Calculated properties

- Ni6W7 (R-3m, no. 166), (10-11) face, 8.1 Å thin film: HSE06 density of states N(E) averaged over approximately E_F ± 0.2 eV 0.595 states/eV per atom
- PtTa5 (Cmmm, no. 65), (010) face, 20.2 Å thin film: PBEsol density of states N(E) averaged over approximately E_F ± 0.2 eV 0.909 states/eV per atom
- AlAu4 (Cmmm, no. 65), (010) face, 9.7 Å thin film: r2SCAN density of states N(E) averaged over approximately E_F ± 0.2 eV 0.306 states/eV per atom
- ZnAuPdSc (F-43m, no. 216), (110) face, 9.0 Å thin film: LDA (remark: doubtful: the k-mesh, or the interpolation on it, may be too coarse) density of states N(E) averaged over approximately E_F ± 0.2 eV 0.508 states/eV per atom
- InAg2Au6 (C2/m, no. 12), (010) face, 8.3 Å thin film: r2SCAN+SOC (remark: doubtful) density of states N(E) averaged over approximately E_F ± 0.2 eV 0.330 states/eV per atom
- Co3Rh (Pm-3m, no. 221): PBEsol density of states N(E) averaged over approximately E_F ± 0.2 eV 1.373 states/eV per atom, average Fermi velocity 3.045 10⁵ m/s, DOS spin polarization near E_F -39.01 %, G_H 111.6 GPa, Hill Young's modulus E_H 287.4 GPa, second-order elastic constant C11 310.4 GPa
- ZnPd4Sc2Y (R-3m, no. 166), (11-20) face, 6.8 Å thin film: HISS density of states N(E) averaged over approximately E_F ± 0.2 eV 0.469 states/eV per atom
- Co5Cr (C2/m, no. 12), (100) face, 14.7 Å thin film: r2SCAN (remark: doubtful) density of states N(E) averaged over approximately E_F ± 0.2 eV 0.926 states/eV per atom, DOS spin polarization near E_F -45.37 %, maximum local spin moment 2.900 μB
- PdGeBi (C2/m, no. 12), (100) face, 8.8 Å thin film: r2SCAN density of states N(E) averaged over approximately E_F ± 0.2 eV 0.354 states/eV per atom
- ZrSc3, film with its surfaces parallel to the (0001) planes, around 8 Å in thickness: HSE12s density of states N(E) averaged over approximately E_F ± 0.2 eV 1.404 states/eV per atom
- Cr3C2 (R-3c, no. 167): PBEsol+SOC density of states N(E) averaged over approximately E_F ± 0.2 eV 1.158 states/eV per atom
- In3NiPt2La3 (P-62m, no. 189): HISS density of states N(E) averaged over approximately E_F ± 0.2 eV 0.637 states/eV per atom
- CaAu2GaAl (P4/nmm), (100) surface, 4.3 Å film: optPBE-vdW (remark: doubtful) density of states N(E) averaged over approximately E_F ± 0.2 eV 0.470 states/eV per atom
- TaGe (P213, no. 198), (001) face, 5.1 Å thin film: PBEsol density of states N(E) averaged over approximately E_F ± 0.2 eV 0.632 states/eV per atom
- CrCeS3 (Pnma, no. 62), (010) face, 3.7 Å thin film: MS0 density of states N(E) averaged over approximately E_F ± 0.2 eV 0.459 states/eV per atom, DOS spin polarization near E_F 98.48 %, maximum local spin moment 2.000 μB
- GaCu2LaGe (P4/nmm, no. 129), (100) face, 4.2 Å thin film: LDA density of states N(E) averaged over approximately E_F ± 0.2 eV 0.915 states/eV per atom
- IrB2 (Pmmn, no. 59), (100) face, 6.3 Å thin film: TM density of states N(E) averaged over approximately E_F ± 0.2 eV 0.236 states/eV per atom
- TaNbMoMn (F-43m): PBEsol density of states N(E) averaged over approximately E_F ± 0.2 eV 0.709 states/eV per atom, average Fermi velocity 4.501 10⁵ m/s, G_H 100.4 GPa, Hill Young's modulus E_H 264.3 GPa, second-order elastic constant C11 430.8 GPa, second-order elastic constant C12 143.3 GPa
- Ag6Ba2As5 (I4/mmm, no. 139), (101) face, 13.4 Å thin film: BEEF-vdW density of states N(E) averaged over approximately E_F ± 0.2 eV 0.379 states/eV per atom
- Fe2B (I4/mcm): HSE06 density of states N(E) averaged over approximately E_F ± 0.2 eV 0.215 states/eV per atom, DOS spin polarization near E_F -15.36 %, maximum local spin moment 2.706 μB [experiment: ordered moment 1.9 μB (tetragonal CuAl2-type, for Fe)]
- W3Ta (Immm, no. 71): WC density of states N(E) averaged over approximately E_F ± 0.2 eV 0.378 states/eV per atom, average Fermi velocity 7.772 10⁵ m/s
- Al3IrHf3Si2 (P-62m, no. 189), (10-10) face, 11.3 Å thin film: MGGAC density of states N(E) averaged over approximately E_F ± 0.2 eV 0.437 states/eV per atom
- GaIrY (Pnma, no. 62), (001) face, 15.4 Å thin film: HSE06 density of states N(E) averaged over approximately E_F ± 0.2 eV 0.527 states/eV per atom
- FeLuNO (P4/mmm, no. 123): PBEsol+SOC density of states N(E) averaged over approximately E_F ± 0.2 eV 0.674 states/eV per atom, maximum local spin moment 3.347 μB, maximum absolute site-resolved orbital moment m_orb 0.088 μB
- Hf4VC5 (I4/mmm): vdW-DF3-opt2 density of states N(E) averaged over approximately E_F ± 0.2 eV 0.301 states/eV per atom
- PdAu8Zn6 (R-3), (0001) surface, 10.6 Å film: LDA (remark: doubtful) density of states N(E) averaged over approximately E_F ± 0.2 eV 0.268 states/eV per atom
- AlNi2Pt6 (C2/m, no. 12), (100) face, 8.1 Å thin film: HSE06 density of states N(E) averaged over approximately E_F ± 0.2 eV 0.313 states/eV per atom, DOS spin polarization near E_F -13.49 %, maximum local spin moment 1.454 μB
- IrCr5 (P4/mmm, no. 123), (110) face, 6.0 Å thin film: r2SCAN (remark: doubtful) density of states N(E) averaged over approximately E_F ± 0.2 eV 0.840 states/eV per atom, DOS spin polarization near E_F 34.06 %, maximum local spin moment 2.866 μB
- Au3Pd3Sc (R-3, no. 148), (0001) face, 9.3 Å thin film: PBEsol density of states N(E) averaged over approximately E_F ± 0.2 eV 0.449 states/eV per atom
- Pd5Rh (Cmmm, no. 65), (010) face, 5.8 Å thin film: optB88-vdW density of states N(E) averaged over approximately E_F ± 0.2 eV 2.220 states/eV per atom
- Ta3Mo (P4/nmm), (101) surface, 9.4 Å film: BEEF-vdW density of states N(E) averaged over approximately E_F ± 0.2 eV 0.963 states/eV per atom
- WTa2B2 (P4/mbm, no. 127), (100) face, 12.1 Å thin film: r2SCAN+SOC density of states N(E) averaged over approximately E_F ± 0.2 eV 0.387 states/eV per atom